Simulation summary

Q: What does HSE06 hybrid DFT give for the (11-20) surface of ZrSrPI (R3m, No. 160) (film thickness 8.1 Å)?
A: The calculated minimum direct energy gap is 0.287 eV.

Task: estimate the r2SCAN meta-GGA result for the (11-20) surface of ScYCSe (P63mc, No. 186) (film thickness 3.6 Å).
Answer: calculated minimum direct energy gap 1.702 eV

Task: estimate the DFT-LDA result for the (100) surface of sodium thallium bromide Na3Tl2Br5 (C2/m, No. 12) (film thickness 18.9 Å).
Answer: calculated minimum direct energy gap 3.124 eV

Q: What does HSE06 hybrid DFT give for ScSeS (P-1, No. 2)?
A: The calculated minimum direct energy gap is 2.073 eV.

Q: What does WC give for the (010) surface of AlInPAs (Cm, No. 8) (film thickness 8.2 Å)?
A: The calculated minimum direct energy gap is 1.575 eV.

Task: estimate the HSE06 hybrid DFT result for intermetallic Sr4HgPb2 (R-3m, No. 166).
Answer: calculated minimum direct energy gap 0.505 eV and hole effective mass mh* harmonically averaged over directions 0.159 m_e

Task: estimate the r2SCAN meta-GGA result for the (010) surface of BiSn2SbSe5 (Cm, No. 8) (film thickness 11.7 Å).
Answer: calculated minimum direct energy gap 1.090 eV

Q: What does HSE12 give for the (10-10) surface of magnesium lead selenide MgPb2Se3 (P-3m1, No. 164) (film thickness 10.8 Å)?
A: The calculated minimum direct energy gap is 1.529 eV.

Q: What does HSE06 hybrid DFT give for the (010) surface of Al5P4As (Cm, No. 8) (film thickness 7.8 Å)?
A: The calculated minimum direct energy gap is 2.217 eV.

Task: estimate the HSEsol result for a 2D slab of CaFAt (P4/nmm, No. 129) (1 monolayer).
Answer: calculated minimum direct energy gap 4.438 eV

Q: What does HSE06 hybrid DFT give for the (110) surface of Sn2Pb2SSe3 (P4mm, No. 99) (film thickness 6.0 Å)?
A: The calculated minimum direct energy gap is 1.521 eV.

Q: What does HSE06 hybrid DFT give for the (010) surface of TiZr2GeO8 (Imm2, No. 44) (film thickness 9.9 Å)?
A: The calculated minimum direct energy gap is 3.472 eV.

Task: estimate the HSE06 hybrid DFT result for the (100) surface of TlNa2PS4 (I-42m, No. 121) (film thickness 14.1 Å).
Answer: calculated minimum direct energy gap 3.334 eV

Q: What does DFT-LDA give for Sc5Ga2N7 (C2/m)?
A: The calculated minimum direct energy gap is 1.067 eV.

Q: What does DFT-LDA give for KLi2As (Pmmn)?
A: The calculated minimum direct energy gap is 0.822 eV.

Task: estimate the MS1 result for the (11-20) surface of SrBaSbI (R3m, No. 160) (film thickness 9.8 Å).
Answer: calculated minimum direct energy gap 1.502 eV

Q: What does r2SCAN+SOC give for the (100) surface of Cd3S2Te (Imm2, No. 44) (film thickness 8.5 Å)?
A: The calculated minimum direct energy gap is 1.947 eV.

Task: estimate the rev-vdW-DF2 result for the rubidium tin chloride RbSnCl3 (Amm2, No. 38).
Answer: calculated minimum direct energy gap 0.812 eV

Task: estimate the HSE06 hybrid DFT result for LaCoO3 (Pnma).
Answer: calculated minimum direct energy gap 2.665 eV
As measured, LaCoO3 (perovskite, R-3c) has a band gap of 0.5 eV (low-spin state, t2g to eg gap).

Q: What does HSE06 hybrid DFT give for a 2D slab of AlSiTe (R-3m, No. 166) (1 monolayer)?
A: The calculated minimum direct energy gap is 2.518 eV and the hole effective mass mh* harmonically averaged over directions is 2.210 m_e.

Task: estimate the HSE03 result for the magnesium cadmium oxide MgCd4O5 (I-4, No. 82).
Answer: calculated minimum direct energy gap 1.414 eV

Task: estimate the SCAN+rVV10 result for α-cristobalite SiO2 (P41212).
Answer: calculated minimum direct energy gap 6.061 eV
Measurements on SiO2 (P42/mnm) find an optical gap of 8.75 eV (single crystal, 290 K, optical absorption threshold).

Q: What does optB86b-vdW give for a 2D slab of AsP (P21/m, No. 11) (1 monolayer)?
A: The calculated minimum direct energy gap is 1.704 eV.
In the lab, bulk AsP (alloy, Cmce) shows a band gap of 0.23 eV (FTIR absorption).

Q: What does HISS give for the (001) surface of CoAsTe (P213, No. 198) (film thickness 11.8 Å)?
A: The calculated minimum direct energy gap is 1.255 eV.